First-principles data

CuMgY2 [P4mm] by AM05 => formation energy 0.0 eV/atom
Ag3PS4 [Pmn21] by hybrid DFT (HSE06) => theoretical band gap 2.2 eV [measured: band gap 2.43 eV (powder, diffuse reflectance)]
CaLaPd [I4mm] by DFT (PBEsol) => volume 28 Å³/atom
Hg6In3Nb2Ta [Cmmm], at the lattice parameters of TaNb2Au6In3 by hybrid DFT (HSE06) => density of states within about 0.4 eV of the Fermi level 0.497 states/eV per atom
Se3Sn2Te [P3m1] by r²SCAN+rVV10 => formation energy -0.4 eV/atom
AlPd2 [I4/mmm] by DFT (PBEsol) (remark: without LO-TO splitting) => highest zone-center phonon 315 cm-1
Ag3F7Ti [R3m], under uniaxial strain of +1% in the [11-20] direction by DFT (PBEsol) => static dielectric constant 11
RuTeTi [F-43m] by DFT (r2SCAN) => shear modulus (Hill average) 59.63 GPa, Young's modulus (Hill average) 159.0 GPa, elastic constant C11 241.1 GPa, elastic constant C12 117.6 GPa, elastic constant C44 58.25 GPa